First-principles data

Calculations on Ta3NbO10 in Pm with PBEsol yield a theoretical direct band gap of 2.637 eV. With PBEsol, we obtain for a two-dimensional crystal of Sn3SO6 (on the lattice of Pb3SO6) a theoretical direct band gap of 2.286 eV. With AM05, we obtain for ScH2F in P4/mmm an elastic constant C13 of 8.24 GPa, an elastic constant C33 of 272.7 GPa, an elastic constant C44 of 13.63 GPa, a Poisson's ratio νH in the Hill approximation of 0.335, a polycrystalline longitudinal sound velocity of 6.796 km/s and a polycrystalline shear wave velocity of 3.383 km/s. Calculations on W2MoO9 in Cmmm (+2.4% biaxial strain in the (001) plane) with PBEsol yield a longest Mo–X distance (X = first-shell neighbor) of 1.935 angstrom and an ε⊥ (normal to the (001) plane) of -0.272 %. With PBEsol, we obtain for a two-dimensional crystal of SnPt2SSe5 (remark: doubtful: the k-points may have missed a band edge, or a crossing of bands) an electron affinity of 4.57 eV. With PBEsol, we obtain for VNb2CN2 in P-6m2 a cell volume per atom of 10.1 A^3/atom. Calculations on B2 TiRu in Pm-3m with PET-MAD-S 1.6 (machine-learned potential) yield an arithmetic mean of the Voigt and Reuss shear moduli of 102.9 GPa, a Hill-averaged Young's modulus of 256.1 GPa, an elastic constant C11 of 390.6 GPa, an elastic constant C12 of 55.44 GPa, an elastic constant C44 of 73.41 GPa and a Poisson's ratio νH in the Hill approximation of 0.245. With SevenNet-0 (machine-learned potential), we obtain for YScN2 in C2/m a cell volume per atom of 13.2 A^3/atom. Experiment gives InAs (F-43m) a highest zone-centre phonon of 217.3 cm⁻¹ (zinc blende, 300 K, Raman). With PBE, we obtain for zinc-blende InAs in F-43m (remark: without LO-TO splitting) a highest Γ-point phonon frequency of 199 1/cm. With PBEsol, we obtain for Cd2SO in P4/mmm (+1% biaxial strain in the (110) plane) a DOS within ~0.2 eV of EF of 0.015 states/eV per atom, a strain energy per atom of 1.735 meV/atom and a direction-averaged in-plane stress σip (positive for tension) of 1.658 GPa. As measured, CuAl (C2/m) has a volume of 14.03 Å³/atom (diffraction). Calculations on CuAl in Fd-3m with MACE-MPA-0 (machine-learned potential) yield a cell volume per atom of 13.7 A^3/atom. Calculations on a two-dimensional crystal of NbS2 (niobium(IV) sulfide) (on the lattice of VS2) with r2SCAN yield an E_vac − EF of 6.08 eV.